Task: estimate the MACE-MPA-0 (machine-learned potential) result for the point defect V_{W}^× (next to 7 Ta and 1 W) in Ta13W3 (space group Amm2) (32-atom host supercell, W-rich regime).
Answer: ΔE_f 3.21 eV

Q: What does WC give for V4Pt(10-11) surface (space group R-3m) (film thickness 10.5 Å) (remark: doubtful: it includes the strain energy of another functional's geometry)?
A: The specific surface energy is 2.99 J/m².

Q: What does HSE06 give for a freestanding sheet of HfZrPtSe6 (space group Cm) (2L)?
A: The theoretical band gap E_g is 1.29 eV.

Q: What does PBEsol give for the point defect La_{Ba} (site 1 of 2) in Ba3ScRu2O9 (space group P-3m1) (on 1 of 6 sublattice sites)?
A: The near-Fermi-level density of states (DOS, window half-width ≈ 0.4 eV) is 0.539 states/eV per atom, the total magnetization of the cell is 0.001 μ_B and the largest atomic spin magnetic moment is 0.857 μ_B.

Task: estimate the MS-PBEl result for TiVCrMn (space group F-43m).
Answer: near-Fermi-level density of states (DOS, window half-width ≈ 0.4 eV) 1.210 states/eV per atom

Task: estimate the HSEsol result for orthorhombic black P.
Answer: theoretical width of the largest electronic gap close to E_F 0.320 eV and theoretical ε(lowest unoccupied) − ε(highest occupied) 0.320 eV
When P (Cmce) is measured, the band gap is 0.33 eV (black phosphorus (orthorhombic), 4.4 K, scanning tunneling spectroscopy).

Q: What does PBEsol give for Zn5Se2Te3(1 0 0) surface (space group Imm2) (film thickness 6.3 Å)?
A: The theoretical E_g (direct) is 1.776 eV.

Task: estimate the HSE06 result for Al5GaPAs2Sb3 (space group Cm).
Answer: volume 25.5 Å³ per atom

Q: What does HSE06 give for Cs2Pt3Te4(1 1 0) surface (space group Fmmm) (film thickness 12.1 Å) (remark: doubtful: it includes the strain energy of another functional's geometry)?
A: The specific surface energy is 0.72 J/m².

Q: What does r2SCAN give for Ta2TiFe3As3 (space group Amm2) (remark: doubtful: it relaxed to a cell whose proportions differ from the given one's by over 8%)?
A: The net magnetization is 0.69 Bohr magnetons per atom.

Q: What does r2SCAN give for Na2Cu2ZrS4(0 0 1) surface (space group C2/m) (film thickness 13.0 Å)?
A: The specific surface energy is 0.34 J/m².

Q: What does HSE06 give for Mg2CdZn2Te5(1 0 0) surface (space group I-4m2) (film thickness 6.7 Å)?
A: The specific surface energy is 0.31 J/m².

Q: What does N12 give for TiBr2I (space group Cmcm) (remark: doubtful: the cell's symmetry or starting geometry may have kept it from a lower structure)?
A: The near-Fermi-level density of states (DOS, window half-width ≈ 0.4 eV) is 1.154 states/eV per atom, the spin polarisation near the Fermi level is 14.64 % and the largest atomic spin magnetic moment is 0.127 μ_B.

Q: What does MACE-MPA-0 (machine-learned potential) give for Ca2LaYGa4Si2Ge2 (space group C2/m)?
A: The volume is 22.3 Å³ per atom.

Q: What does MACE-MPA-0 (machine-learned potential) give for the point defect Cu_{Cd} in CdIn2O4 (space group I41/amd) (on 1 of 4 sublattice sites)?
A: The substitution energy is 1.94 eV.

Task: estimate the r2SCAN result for the point defect Br_{S} (site 2 of 4) in Cu2ZnSiS4 (space group Pc) (on 1 of 16 sublattice sites).
Answer: total magnetization of the cell 1 μ_B and largest atomic spin magnetic moment 0.275 μ_B